Mn3P (Cmcm, orthorhombic), ε_[010] = -0.8%, uniaxial | MACE-MPA-0 (machine-learned potential) | average volume per atom 11.5 Å^3/atom; vs experiment: unstrained Mn3P (I-4): volume 12.13 Å³/atom (diffraction)
In4NPSb2 (R3m, rhombohedral) | r²SCAN | average volume per atom 27.5 Å^3/atom
Li2Au2La (I4/mmm, tetragonal), under biaxial strain of +0.8% in the (001) plane | TM | average volume per atom 20.7 Å^3/atom
Ga2TeSe (P-3m1, trigonal), under 8 GPa pressure | rev-vdW-DF2 | average volume per atom 23.5 Å^3/atom